Computed values

According to DFT (PBEsol), Hg incorporated on the Al sublattice (HgAl) in Fe7Al4Ge6 in Im-3m (1-in-8 replacement) has a density of states N(E) averaged over approximately EF ± 0.4 eV of 0.607 states/eV per atom, a degree of spin polarisation around EF of -60.18 %, a net spin magnetic moment per cell of 17.72 μB and a maximum local spin moment of 1.699 μB. At the HSE06 hybrid DFT level, a Nb2MnSi2(100) slab in P4/mbm (thickness t = 6.3 Å) (remark: not the ground state) shows a theoretical E_gap of 0.0 eV. At the HSE06+D3(BJ) level, P incorporated on the S sublattice (PS) (site 2 of 4) in Bi5SbS4Te5 in P3m1 (8.33% P doping) shows a theoretical maximum gap around the Fermi energy of 0.567 eV and a theoretical E_LUMO − E_HOMO of 0.000 eV. According to DFT-LDA, Ge substituting for As in Sc4AsSb3 in Cmmm (1 in 4) (remark: doubtful: it includes the strain energy of another functional's geometry) has a substitution energy E_sub of 1.5 eV. At the SOGGA level, a sheet of ScSbSe3 shows a theoretical maximum gap around the Fermi energy of 0.645 eV and a theoretical E_LUMO − E_HOMO of 0.645 eV. At the r2SCAN+rVV10 level, a Fe2PtNi4(010) slab in Cm (thickness t = 3.9 Å) shows a work function Φ of 4.5 eV. At the r2SCAN meta-GGA level, P incorporated on the vanadium sublattice (P_V) in Y2VO5 in C2/c (1-in-4 replacement) shows a lattice parameter along the a axis of 15.01 angstrom, a b of 6.762 angstrom, a length of lattice vector c of 10.34 angstrom, a mean distance between the dopant and its 4 nearest neighbours of 1.545 angstrom and an atomic volume change ΔΩ/Ω0 of -1.060 %. According to HSE06 hybrid DFT, MnPd4CuNi3 in Fmm2 (remark: doubtful: it includes the strain energy of another functional's geometry) has an enthalpy of mixing ΔH_mix from the I4/mmm end members MnPd4Cu4 and MnPd4Ni4 of -0.730 meV/atom. At the DFT (PBEsol) level, Pt5Sn2 in P4/mmm shows a density of states N(E) averaged over approximately EF ± 0.4 eV of 0.274 states/eV per atom. According to DFT (PBEsol), Pt incorporated on the Rh sublattice (PtRh) in HfRh4Zn2Al in P4/mmm (1-in-16 replacement) has a density of states N(E) averaged over approximately EF ± 0.4 eV of 0.217 states/eV per atom. According to DFT-LDA, Pb incorporated on the Sc sublattice (PbSc) in Lu2ScAlO6 in R3 (1-in-4 replacement) has a net spin magnetic moment per cell of 0.925 μB and a maximum local spin moment of 0.215 μB. According to r2SCAN+rVV10, Mn incorporated on the Co sublattice (MnCo) in HfCo2Al5 in I4/mmm (1-in-8 replacement) has a density of states N(E) averaged over approximately EF ± 0.4 eV of 0.361 states/eV per atom, a degree of spin polarisation around EF of 1.39 %, a net spin magnetic moment per cell of 6.195 μB and a maximum local spin moment of 3.318 μB. According to r2SCAN meta-GGA, a two-dimensional (2D) nanosheet of TaSnPtS6 in Cm (2-layer stack) has a work function Φ of 5.3 eV. At the r2SCAN meta-GGA level, a Pt5Cu4(110) slab in I4/mmm (thickness t = 11.4 Å) shows a density of states N(E) averaged over approximately EF ± 0.2 eV of 0.891 states/eV per atom. At the r2SCANh level, wurtzite-kesterite Cu2ZnSiS4 shows a theoretical maximum gap around the Fermi energy of 2.931 eV and a theoretical E_LUMO − E_HOMO of 2.931 eV. Experiment gives Cu2ZnSiS4 (orthorhombic, wurtzite-derived, Pmn21) a band gap of 2.94 eV. At the optB88-vdW level, an YPd2Ge2(100) slab in I4/mmm (thickness t = 6.3 Å) shows a work function Φ of 4.1 eV. At the r2SCAN meta-GGA level, NiAu3 in P4/mmm shows a lattice parameter along the a axis of 2.913 angstrom and a length of lattice vector c of 7.411 angstrom. According to rVV10, Co2AsTe2 in P6_3/mmc (remark: without LO-TO splitting) has an ω_max(Γ) of 266 1/cm. According to HSE06 hybrid DFT, a Pt3Cu(10-10) slab in R-3m (thickness t = 5.5 Å) has a work function Φ of 5.4 eV. At the HSE12s level, Sr2Mg6Zn3 in P-62m shows a theoretical E_gap of 0.0 eV. At the LDA (VWN) level, the (10-11) surface of HfZr2 in P6/mmm (10.0 Å film) (remark: doubtful: it includes the strain energy of another functional's geometry) shows a surface energy per unit area of 2.1 J m⁻². According to optB88-vdW, neutral B in an interstitial position (B_i) in SrMg8Ir4 in I4/mmm (periodic cell with 52 atoms) (remark: doubtful: the cells may differ in a second way, such as a distortion that only some of them made, so their differences needn't come from the stated change) has a density of states N(E) averaged over approximately EF ± 0.4 eV of 0.574 states/eV per atom. According to HSE06 hybrid DFT, a RuRh3Co2(11-20) slab in P3m1 (thickness t = 6.6 Å) (remark: doubtful) has a work function Φ of 4.4 eV. According to HLE17, an InSbSe3(100) slab in Pnma (thickness t = 5.0 Å) has a theoretical Eg (direct) of 0.915 eV. Experimentally, bulk InSbSe3 (Pnma) has a band gap of 0.92 eV (optical measurement).